DFT results

Formula; Symmetry; System; experimental value; Functional; Remark; Volume [Å³/atom]
In₃GaAs₄; Amm2, No. 38; (001) in-plane biaxial strain of +1.5%; -; HSE06 hybrid DFT; -; 29.0
RbNa2TcO4; I-4; -; -; DFT (PBEsol); -; 16.8
CuGa₂PS₂; I4̄m2, No. 119; under uniaxial strain of +3% in the [001] direction; -; MACE-MPA-0 (machine-learned potential); -; 20.0
Sc₂SbS; R3̄m, No. 166; -; -; DFT (PBEsol); -; 20.4
Hf2ZrTiO8; Pm; +2% uniaxial strain along [001]; -; PET-MAD-S 1.6 (machine-learned potential); -; 19.8
SrLu₂HfO₆; R3̄, No. 148; (0001) in-plane biaxial strain of -1%; -; DFT (PBEsol); -; 14.5
Fe₅Co₃NiPd; Cm, No. 8; -; -; DFT (PBEsol); -; 11.5
NpNi₂Ge₂; I4/mmm, No. 139; -; -; DFT-LDA; not the ground state; 15.1
B2 SrO; -; under 15 GPa pressure; SrO (Fm-3m) at ambient pressure: volume 14.99 Å³/atom (diffraction); DFT (PBEsol); -; 13.0
PdCu5P; P4/mmm; -; -; r2SCAN meta-GGA; -; 12.9
AsS₂; P3̄m1, No. 164; -; -; OFR2; -; 20.3
Ga3Al5N7As; P3m1; -; -; r2SCAN meta-GGA; -; 12.4
Ni₂RuAl₄; R3m, No. 160; -; -; MACE-MPA-0 (machine-learned potential); -; 13.8
FrCs₃H₄O₄; P1, No. 1; P1 ordering, 40% unlike pairs; -; r2SCAN meta-GGA; -; 18.9
CTe₂; Pa3̄, No. 205; -; -; DFT-LDA; -; 30.6
CaCoPdGe₂; I4̄m2, No. 119; -; -; HSE06 hybrid DFT; -; 18.3
C₂H₃CuClN; P2₁/m, No. 11; -; -; rev-vdW-DF2; -; 12.6
K₂ZrTaO₆; Fm3̄m, No. 225; (001) in-plane biaxial strain of +0.75%; -; DFT (PBEsol); -; 13.7
CuInSnTe₄; I4̄, No. 82; -; -; HSE06 hybrid DFT; -; 33.2
Ag₄NpO₅; I4/m, No. 87; -; -; r2SCAN meta-GGA; -; 14.5
Sc₈TiP₆; R3̄, No. 148; under 1.5 GPa pressure; -; HSE06 hybrid DFT; -; 19.6
CaYCo₂Ga; Imm2, No. 44; -; -; DFT (PBEsol); -; 17.8
Ge₂SSe; P4/mmm, No. 123; -; -; r2SCAN meta-GGA; -; 20.9
Na2NiPbO4; P2/m; -; -; HISS; -; 11.7
Cd₄MgHgSe₄Te₂; Pmm2, No. 25; under 3 GPa pressure; -; r2SCAN meta-GGA; -; 28.9
Ta₄Mo₃; P6/mmm, No. 191; -; -; HSE06 hybrid DFT; -; 17.3
TiPt₅P; P4/mmm, No. 123; (001) in-plane biaxial strain of +2%; -; OFR2; -; 15.3
NiCu₄Al₂; R3̄m, No. 166; under uniaxial strain of +2.4% in the [112̄0] direction; -; r2SCAN meta-GGA; -; 12.3
La₆AgAuO₁₂; C2/m, No. 12; (001) in-plane biaxial strain of -3%; -; r2SCAN meta-GGA; -; 15.1
ZrTiGe; P-62m; at 15 GPa; -; DFT (PBEsol); -; 16.5
Li2NbVTe4; P-6m2; -; -; DFT (PBEsol); -; 21.4
hexagonal Ge₂Bi₂Te₅; -; (0001) in-plane biaxial strain of -2.4%; -; r²SCAN+rVV10; -; 30.4